{"formula": "wurtzite indium monoarsenide", "sg": "No. 186", "xc": "WC", "cell volume per atom [Å³/atom]": 28.1, "experimental value": "InAs (F-43m): volume 27.79 Å³/atom (diffraction)"}
{"formula": "ordered Ta0.2Nb0.8N", "sg": "No. 8", "case": "-3% equibiaxial strain in (001)", "xc": "PET-MAD-S 1.6 (machine-learned potential)", "cell volume per atom [Å³/atom]": 10.4}
{"formula": "Pb3SnO", "sg": "Pm-3m", "xc": "PBEsol", "ΔE_f [eV/atom]": -0.32}
{"formula": "Zr2Al intermetallic", "sg": "No. 140", "xc": "WC", "DOS near E_F (about ±0.2 eV) [states/eV per atom]": 1.128}